Calculated properties

formula	symmetry	system	method	calculated band gap [eV]	expt.
orthorhombic germanium monosulfide	-	-	HSE06@PBE	1.7	band gap 1.77 eV (298 K)
Al3GaTeSeS2	-	atomically thin sheet	DFT-PBEsol	1.1	-
4H-tin diselenide	-	-	HSE06@PBE	0.7	SnSe2 (phase not stated): band gap 1.0 eV (indirect, bulk)
In2AlAs3	Imm2	(010) surface, 6.3 Å film	HSE06@PBE	1.0	-
SrMg	Pm-3m	(110) surface, 17.8 Å film	DFT-PBE	0.0	-
ordered Hf0.5Zr0.5O2(010) surface	Pmmn	5.4 Å thick film	DFT-PBE	2.6	-
Na2MnCl4(010) surface	Pbam	12.0 Å thick film	DFT-PBE	2.1	-
In3P2As	I-4m2	-	HSE03	0.7	-
cesium telluride (Cs2Te)	Pnma	(010) surface, 8.6 Å thick film	PBE0@PBE	2.8	bulk Cs2Te (Pnma): band gap 3.3 eV
Ga3PAs2(100) surface	Imm2	3.9 Å thick film	DFT-PBE	1.7	-
titanium dioxide(B)	-	(100) surface, 11.8 Å thick film	hybrid DFT (HSE06)	4.4	TiO2 (TiO2 (B), C2/m): band gap 3.0 eV (n-type)
orthorhombic magnesium silicon nitride	-	-	HSE06@PBE	5.3	band gap 5.6 eV (wurtzite-type superstructure, orthorhombic, powder, X-ray absorption and emission spectroscopy)